- tetragonal PdRuTi4 (space group P4/mmm): DFT-PBEsol E_form -0.50 eV atom⁻¹
- orthorhombic Ag2SiSe3(100) surface (space group Cmc2_1), 18.0 Å film: DFT-r2SCAN electron affinity χ 4.21 eV
- tetragonal ordered NbW0.5Mo0.5(110) surface (space group P4/mmm), 6.8 Å film: r2SCAN+rVV10 vacuum work function 4.76 eV
- M'-type yttrium tantalate, Ir substitutional on Y, 1 in 4: DFT-HSE06 lattice parameter a 4.965 Å, length of lattice vector b 5.721 Å, c lattice constant 5.215 Å, mean dopant–neighbour distance over the 8 closest atoms 2.346 Å, change in cell volume per atom 0.613 %
- rhombohedral YLa3Ba4Te8 (space group R-3m): DFT-r2SCAN lattice parameter a 9.380 Å, c lattice constant 23.70 Å
- cubic CoTaGe (space group F-43m), Ir substitutional on Co, 1 in 8: DFT-r2SCAN computed largest energy gap near the Fermi level 1.134 eV, computed occupied-unoccupied gap 1.134 eV
- tetragonal PdCo4Hf5(101) surface (space group P4/mmm), 9.2 Å film: DFT (LDA) vacuum work function 4.37 eV
- tetragonal Al2Zn2Sr(100) surface (space group I4/mmm), 4.2 Å film: DFT-r2SCAN nearest-neighbor distance averaged over all atoms 2.634 Å, film thickness measured between the outermost atomic centers 2.090 Å, minimum atomic pair distance r_min 2.441 Å
- zinc-blende beryllium telluride: DFT-HSE06 GH 43.87 GPa, VRH-averaged elastic modulus E 106.1 GPa, C11 104.3 GPa, C12 39.08 GPa, C44 53.49 GPa, ν (Hill average) 0.209 [expt.: BeTe (F-43m): C11 = 89 GPa (film, Raman frequencies of folded acoustic phonons)]
- hexagonal Li3Ba3SbBi2 (space group P-62m): BEEF-vdW E_form -0.82 eV atom⁻¹
- orthorhombic FeTaTiHf (space group Fmmm): DFT-PBEsol (remark: doubtful: it relaxed to a cell whose proportions differ from the given one's by over 8%) net magnetization 0.11 Bohr magnetons per atom
- In4AlN2As3 (space group Cm), Cd substituting for In (next to 4 As), 1 in 12: DFT-HSE06 DOS near EF (about ±0.4 eV) 0.101 states/eV per atom
- HfTiSSe3, neutral Ti-on-Hf antisite in a sheet, 36-atom cell, from the pure elements: DFT (LDA) (remark: doubtful: it includes the strain energy of another functional's geometry) E_f 0.74 eV
- Zn2Cr3O8 (space group C2/m), (100) surface, 4.7 Å film: DFT-HSE06 ionization potential (IP) 6.64 eV
- orthorhombic Cu3Ag2Pt (space group Pmmm), Zn substitutional on Ag, 1 in 12: DFT-r2SCAN substitutional energy -0.97 eV
- rhombohedral CrZnLa2O6(11-20) surface (space group R-3), 8.3 Å film: r2SCAN+rVV10 net magnetization 0.20 Bohr magnetons per atom
- cubic RhFe2Ti (space group F-43m): PBEsol+DMFT computed energy gap 0.00 eV
- triclinic ordered Hf0.4Zr0.6Se2 (space group P-1), S substitutional on Se (site 3 of 5), 1 in 20: MS-B86bl (remark: doubtful: it includes the strain energy of another functional's geometry) substitutional energy -0.30 eV
- tetragonal Pd5ScS (space group P4/mmm), neutral vacancy on the Sc sublattice, 28-atom cell, from the pure elements: OFR2 (remark: doubtful: it includes the strain energy of another functional's geometry) E_f 4.60 eV
- KTlO2 (space group R-3m), Ga substituting for Tl, 1 in 13: r2SCAN+D4 (remark: doubtful: it includes the strain energy of another functional's geometry) substitutional energy -2.36 eV
- orthorhombic Zn2Cu5Au (space group Pbam), Pt substitutional on Au, 1 in 4: DFT-PBEsol DOS near EF (about ±0.4 eV) 0.293 states/eV per atom
- monoclinic Ga4Al4As6BiSb (space group Pm): GFN1-xTB (tight binding) highest Γ-point phonon frequency of the simulation cell 378.9 cm^-1, mixing enthalpy with respect to R3m Ga2Al2As3Sb and R3m Ga2Al2As3Bi -2.116 meV per atom
- HgZnS2 (space group Pna21), (010) surface, 7.9 Å film: DFT-PBEsol ionization potential (IP) 5.95 eV
- rhombohedral magnesium aluminate (space group R3m): GW (G0W0 from HSE06) computed energy gap 7.91 eV